DFT results

monoclinic CoRuCu₁₀ in Cm, #8, chemically ordered, Imm2
functional: DFT-PBEsol
DOS near EF (about ±0.4 eV): 0.623 states/eV per atom
spin polarisation near the Fermi level: -23.55 %
largest local magnetic moment (spin contribution): 1.407 Bohr magnetons
ΔE vs. Cm order: -8.494 meV/atom

monoclinic Cu₂HgIn₂Se₅ in Cm, #8
functional: DFT-PBEsol
lowest zone-center optical phonon frequency (negative if imaginary): 25.88 cm⁻¹

C11H17NO3 in P1, +1.5% uniaxial strain along [001]
functional: rVV10
strain energy Es: 0.014 meV/atom
uniaxial stress (tension positive): 0.208 GPa

orthorhombic Hf₃Co₂V₂Si₅ in Pmm2, #25
functional: DFT-PBEsol
DOS near EF (about ±0.4 eV): 0.775 states/eV per atom
spin polarisation near the Fermi level: -2.46 %
largest local magnetic moment (spin contribution): 0.145 Bohr magnetons

Fe3Ge in Pm-3m
functional: DFT (LDA)
net spin moment: 1.40 μ_B/atom
measured: saturation moment per atom 1.65 μB (cubic L1_2 (ε1), 0 K)

tetragonal SrMgPd₂Hg in I4̄m2, #119
functional: hybrid DFT (HSE06)
DOS near EF (about ±0.2 eV): 0.303 states/eV per atom

trigonal CaHfN₂O₈ in P3̄, #147
functional: DFT (r2SCAN)
cell volume per atom: 10.8 Å³/atom

tetragonal V₄Co₅Sb₅ in I4̄, #82
functional: DFT (r2SCAN)
lattice parameter a: 9.026 Å
cell parameter along the c axis: 5.747 Å
density ρ: 7.853 g/cm3
average distance from each atom to its closest neighbor: 2.397 Å

monoclinic MgZnSSe in Pm, #6, under biaxial strain of +1.6% in the (001) plane, other dimensions fixed
functional: hybrid DFT (HSE06)
computed Eg^dir: 3.061 eV

monoclinic BaCaMn₄P₄ in Pm, #6
functional: PET-OMat-S (machine-learned potential)
bulk modulus B0: 57 GPa

hexagonal LiTaO₂ in P6₃/mmc, #194
functional: SevenNet-0+D3(BJ) (machine-learned potential)
stiffness matrix element C44: 36.89 GPa
Poisson's ratio (Hill): 0.364
longitudinal wave velocity of the polycrystalline aggregate: 5.117 km s⁻¹
polycrystalline transverse sound velocity: 2.368 km s⁻¹
Debye characteristic temperature from elastic data: 375.6 K

triclinic C₆H₁₂N₂PdS₄ in P1̄, #2, P = 6 GPa
functional: r²SCAN+rVV10
remark: doubtful
electron band mass: 2.07 m0

Xe in Im-3m
functional: HISS+SOC
remark: doubtful: it includes the strain energy of another functional's geometry
energy relative to the face-centred cubic (fcc) structure: 2.69 meV/atom

monoclinic Li₂YScS₄ in P2/m, #10
functional: hybrid DFT (HSE06)
computed electronic band gap: 2.58 eV

tetragonal Cd₂GeSiN₄ in I4̄2m, #121, using the Zn₂GeSiN₄ cell parameters
functional: DFT-PBEsol
electron band mass: 0.24 m0

Sc2RuAu in Fm-3m
functional: DFT-PBEsol
DOS near EF (about ±0.2 eV): 0.563 states/eV per atom
mean Fermi velocity ⟨vF⟩: 5.787 10⁵ m/s
Voigt–Reuss–Hill shear modulus: 33.60 GPa
Young's modulus (Voigt–Reuss–Hill average): 93.35 GPa
stiffness matrix element C11: 160.9 GPa
stiffness matrix element C12: 129.8 GPa

orthorhombic Pt₄PdNi in Cmmm, #65
functional: EAM (force field)
lowest zone-center optical phonon frequency (negative if imaginary): -46.95 cm⁻¹

triclinic cadmium disulfate (CdS₂O₇) in P1̄, #2
functional: DFT-PBEsol
computed electronic band gap: 4.23 eV

tetragonal Ir₄Pt₅ in I4/mmm, #139
functional: DFT (LDA)
DOS near EF (about ±0.2 eV): 1.408 states/eV per atom

orthorhombic Sn₂Cd₃Se₂Te₃ in Imm2, #44
functional: DFT-PBEsol
formation energy: -0.34 eV/atom

tetragonal Au₃Cu₄Si in P4/mmm, #123, P = 9 GPa
functional: DFT (r2SCAN)
DOS near EF (about ±0.2 eV): 0.274 states/eV per atom

orthorhombic Pd₃Cu₃Ga₂ in Pmmm, #47
functional: hybrid DFT (HSE06)
bulk modulus B0: 148 GPa

monoclinic Sn₄Ge₂Se₃Te₃ in P2/m, #10, under biaxial strain of +1% in the (001) plane, other dimensions fixed
functional: DFT (r2SCAN)
strain energy Es: 1.745 meV/atom
half-trace of the in-plane stress tensor (compression negative): 1.082 GPa

tetragonal Nd₂MnIr₄As₃ in P4̄m2, #115
functional: MACE-MPA-0 (machine-learned potential)
bulk modulus B0: 146 GPa

tetragonal Hf₉Pd₁₁ in I4/m, #87, P = 4 GPa
functional: DFT (r2SCAN)
lattice parameter a: 10.18 Å
cell parameter along the c axis: 6.728 Å
density ρ: 13.23 g/cm3
average distance from each atom to its closest neighbor: 2.731 Å
mean radius of the first coordination shell around the hafnium site: 2.831 Å

tetragonal Ga₃N₂As in I4̄m2, #119
functional: r²SCAN-L
DOS near EF (about ±0.2 eV): 0.089 states/eV per atom

trigonal HfVSn₂S₈ in P3m1, #156
functional: HSE12
largest local magnetic moment (spin contribution): 1.202 Bohr magnetons

monoclinic C₄H₁₀N₁₂O₈ in C2/c, #15, P = 3 GPa
functional: r²SCAN+D4
cell volume per atom: 8.7 Å³/atom
measured: C4H10N12O8 (C2/c) at ambient pressure: volume 10.27 Å³/atom (296 K, diffraction)

willemite-type zinc germanate, -3% uniaxial deformation along [0001]
functional: DFT (r2SCAN)
strain energy Es: 6.437 meV/atom
uniaxial stress (tension positive): -5.145 GPa

orthorhombic Mn₅Co in Amm2, #38
functional: DFT (LDA)
cell volume per atom: 9.9 Å³/atom

orthorhombic La₄AsPTe₂ in Pmm2, #25, (001) biaxial strain, ε = -1%
functional: hybrid DFT (HSE06)
cell volume per atom: 30.7 Å³/atom

tetragonal Y₂PdZn in P4/mmm, #123
functional: DFT (r2SCAN)
bulk modulus B0: 77 GPa